First-principles data

According to DFT (PBEsol), a neutral Y vacancy defect (site 1 of 3) in Y5PdAl4 (P4/mmm) (40-atom cell) has a density of states within about 0.4 eV of the Fermi level of 0.573 states/eV per atom.
At the DFT (PBEsol) level, Hf2Se3 (R-3) shows a density of states within about 0.4 eV of the Fermi level of 0.399 states/eV per atom.
At the vdW-DF-cx level, TiAgAl3 (R3m) shows a density of states within about 0.4 eV of the Fermi level of 0.568 states/eV per atom.
According to WC, TiMo5Al2 (P-4m2) has a density of states within about 0.4 eV of the Fermi level of 0.669 states/eV per atom.
According to HISS, Pd2ZnIn (P4/mmm) has a density of states within about 0.4 eV of the Fermi level of 0.299 states/eV per atom.
According to DFT (PBEsol), a neutral La self-interstitial in LaAuSi (P63/mmc) (24-atom cell) has a density of states within about 0.4 eV of the Fermi level of 0.508 states/eV per atom.
At the r2SCAN+rVV10 level, Cs2RuCl5Br (I4mm) shows a density of states within about 0.4 eV of the Fermi level of 0.378 states/eV per atom, a spin polarisation near the Fermi level of -99.77 % and a largest spin moment on one atom of 1.555 μB.
According to DFT (r2SCAN), Fe2Co3 (P-6m2) has a density of states within about 0.4 eV of the Fermi level of 0.952 states/eV per atom, a spin polarisation near the Fermi level of -73.06 % and a largest spin moment on one atom of 2.605 μB.
According to DFT (PBEsol), an Ir-on-Co substitution in LaCoAl (Pbcm) (1 in 8) has a density of states within about 0.4 eV of the Fermi level of 0.755 states/eV per atom.
According to DFT (PBEsol), a neutral Ti antisite on the Nb site (next to 1 Nb, 8 Ru, 1 Ta and 4 Ti) in TiTa2Nb3Ru6 (I4mm) (24-atom cell) (remark: doubtful: the average over energy may be far from the value at the Fermi level itself, and can even change the other way) has a density of states within about 0.4 eV of the Fermi level of 0.745 states/eV per atom.
At the DFT (r2SCAN) level, Ta2MnCo (P4/mmm) shows a density of states within about 0.4 eV of the Fermi level of 0.387 states/eV per atom, a spin polarisation near the Fermi level of 41.47 % and a largest spin moment on one atom of 1.625 μB.
At the hybrid DFT (HSE06) level, Ir substituting for In in phi-AgIn2 (I4/mcm) (1 in 16) shows a density of states within about 0.4 eV of the Fermi level of 0.336 states/eV per atom.
At the DFT (PBEsol) level, a Pt-on-Fe substitution (15-fold site) in η-Fe5Si3 (1 in 20) shows a density of states within about 0.4 eV of the Fermi level of 0.836 states/eV per atom, a spin polarisation near the Fermi level of -35.99 %, a net spin moment of the cell of 28.04 μB and a largest spin moment on one atom of 1.818 μB.
At the HISS level, a Pd-on-Au substitution (site 3 of 3) in La2Au4CuGa3 (P-4m2) (5% Pd) shows a density of states within about 0.4 eV of the Fermi level of 0.410 states/eV per atom.
At the DFT (r2SCAN) level, a Sb-on-Si substitution (site 1 of 2) in Hf5Si4 (P41212) (1 in 16) shows a density of states within about 0.4 eV of the Fermi level of 0.461 states/eV per atom.
At the HISS level, a Bi-on-Se substitution (next to 1 Sn and 2 Ta) in a sheet of TaSnSSe3 (16.7% Bi) shows a density of states within about 0.4 eV of the Fermi level of 0.207 states/eV per atom.
According to MS-PBEl, BiFeO3 (R-3c) has a density of states within about 0.4 eV of the Fermi level of 0.226 states/eV per atom, a spin polarisation near the Fermi level of -39.51 % and a largest spin moment on one atom of 4.125 μB. When BiFeO3 (rhombohedrally distorted perovskite, R3c) is measured, the ordered moment is 4.11 μB (single crystal, for Fe).
According to DFT-LDA, a neutral In vacancy defect in LiPtIn2 (Fm-3m) (32-atom cell) has a density of states within about 0.4 eV of the Fermi level of 0.299 states/eV per atom.
At the DFT (r2SCAN) level, La6As2SeS3 (C2/m) shows a density of states within about 0.4 eV of the Fermi level of 0.454 states/eV per atom.
According to r2SCAN+SOC, a Pb-on-Nb substitution (14-fold site) in Ta4Nb3V (P4/mmm) (1 in 12) has a density of states within about 0.4 eV of the Fermi level of 1.200 states/eV per atom.
At the DFT (PBEsol) level, a neutral Pt vacancy (site 2 of 5) in Mg3WPt12 (P4/mmm) (32-atom cell) shows a density of states within about 0.4 eV of the Fermi level of 0.680 states/eV per atom.
According to r2SCAN-L, a neutral Ta vacancy defect in Ta2Mn (I4/mmm) (27-atom cell) has a density of states within about 0.4 eV of the Fermi level of 0.714 states/eV per atom.
According to DFT (r2SCAN), Mg2Sc4SnSi3 (Amm2) has a density of states within about 0.4 eV of the Fermi level of 0.366 states/eV per atom and an energy of mixing from MgSc2Sn2 and MgSc2Si2 in the P4/mbm structure of 25.80 meV/atom.
According to HSE12, a Sb-on-Te substitution in HfTiSe3Te (P3m1) (1 in 4) has a density of states within about 0.4 eV of the Fermi level of 0.217 states/eV per atom.
According to r2SCAN+SOC, Nb3Mn7FeIn (P3m1) has a density of states within about 0.4 eV of the Fermi level of 1.175 states/eV per atom.
According to DFT (r2SCAN), Hf4AuZn3 (Pmm2) has a density of states within about 0.4 eV of the Fermi level of 0.784 states/eV per atom.
At the rVV10 level, a Cl-on-Se substitution in HfTaS2Se2 (P-3m1) (1 in 8) shows a density of states within about 0.4 eV of the Fermi level of 0.341 states/eV per atom.
According to DFT (r2SCAN), ScNbB3 (Cmcm) has a density of states within about 0.4 eV of the Fermi level of 0.277 states/eV per atom.
According to rev-vdW-DF2, a Ge-on-Te substitution in 1T-HfTe2 (P-3m1) (1 in 18) (remark: doubtful) has a density of states within about 0.4 eV of the Fermi level of 0.327 states/eV per atom.
At the DFT (PBEsol) level, Ru2Al11Pb (Imm2) (close pair) shows a density of states within about 0.4 eV of the Fermi level of 0.363 states/eV per atom and an interaction energy of the pair (negative for attraction) of 0.188 eV.
At the r2SCAN+rVV10 level, a neutral As vacancy defect (site 2 of 3) in Sr2Cu3NiAs4 (P-4m2) (30-atom cell) shows a density of states within about 0.4 eV of the Fermi level of 0.463 states/eV per atom.
At the DFT-LDA level, Co2Ni2Cu3 (R-3m) shows a density of states within about 0.4 eV of the Fermi level of 0.960 states/eV per atom, a spin polarisation near the Fermi level of -54.83 % and a largest spin moment on one atom of 1.464 μB.